Task: estimate the DFT (PBEsol) result for CuTl4Se3 (R3m).
Answer: ρ 8.56 g cm⁻³ and total density of states (TDOS) at EF 0.32 per eV per atom

Q: What does DFT (PBEsol) give for Ru3Lu3GeAs2 (P-62m)?
A: The lowest principal resistivity ρ_min at 300 K (phonon scattering only) is 5.07 μΩ cm, the ratio of the largest to the smallest principal resistivity is 31.18, the ρph(77 K) from Ziman's resistivity formula is 2.49 μΩ cm, the temperature coefficient of resistivity (TCR) due to electron-phonon scattering at 300 K is 0.356 % per K, the Drude relaxation time at 300 K is 23.3 fs and the Drude plasma frequency ωp from PBEsol is 3.83 eV.

Q: What does DFT (r2SCAN) give for RuNi2Ta2 (I4/mmm)?
A: The cell volume per atom is 14 A^3/atom.

Task: estimate the r²SCAN+rVV10 result for Pb3Te2I2 (R-3m).
Answer: low-frequency dielectric constant 54

Q: What does r²SCAN+rVV10 give for Ta3AgS6 (P-62m)?
A: The ρ is 6.92 g cm⁻³, the decomposition energy (negative if stable) is 34 meV per atom, the E_coh per atom is 5.69 eV/atom and the total density of states (TDOS) at EF is 0.47 per eV per atom.

Task: estimate the DFT (r2SCAN) result for ZnGa2Se4 (P-42c).
Answer: magnetization M 0.0 Bohr magnetons per atom

Q: What does a learned potential, quasi-harmonic to first order, on a structure that the potential relaxed and DFT didn't give for V2Zn3O8 (P4_332)?
A: The linear thermal expansion coefficient αc at 300 K calculated with a machine learning interatomic potential is 8.6 10⁻⁶/K.
When V2Zn3O8 (Cmce) is measured, the linear thermal expansion coefficient is 13.2 10⁻⁶/K (along c, 299 to 873 K, mean coefficient).

Q: What does r²SCAN+rVV10 give for TaHgS2 (Pmc2_1)?
A: The width of the transparency window above the lowest plasmon is 0.00 eV, the bandwidth of hyperbolic dispersion is 0.68 eV, the chroma C* is 9, the CIE L* is 56, the a* (CIE 1976 L*a*b*) is 4 and the CIELAB yellow-blue coordinate b* is -8.

Q: What does hybrid DFT (HSE06) give for Mg4KAs3 (P4/mmm)?
A: The computed lowest direct bandgap is 1.82 eV.

Task: estimate the DFT (r2SCAN) result for PdAu2O4 (Cmmm).
Answer: ρ 8.95 g cm⁻³ and E_coh per atom 3.45 eV/atom

Q: What does r²SCAN+rVV10, from the Fermi surface give for CuLa4Te8 (Pm)?
A: The direction-averaged plasma frequency is 3.23 eV.

Task: estimate the strained cells' stresses (r²SCAN) result for corundum-type Ta2Mg4O9 (P-3c1) (temperature: 300, bands: hse06, carriers: holes, doping: 19).
Answer: longitudinal elastic modulus (AMSET input) 283 GPa

Task: estimate the DFT (r2SCAN) result for AlInBa2O5 (P6_3/mmc).
Answer: cell volume per atom 16 A^3/atom
As measured, it has a volume of 15.78 Å³/atom (diffraction).

Task: estimate the DFT (r2SCAN) result for SrNbO2N (I4cm).
Answer: energy gain from the polar distortion 41.7 meV per atom and barrier height ΔE for switching the polarization from +P to −P 41.7 meV per atom

Task: estimate the DFT (r2SCAN) result for NaN3 (R-3m).
Answer: E_form -0.1 eV/atom
In the lab, it shows a formation enthalpy of 21.7 kJ/mol, or 0.0562 eV/atom (298.15 K).

Task: estimate the DFT (r2SCAN) result for RuMn3N (Pm-3m).
Answer: ρ 7.71 g cm⁻³, decomposition energy (negative if stable) 52 meV per atom, E_coh per atom 4.46 eV/atom and total density of states (TDOS) at EF 0.48 per eV per atom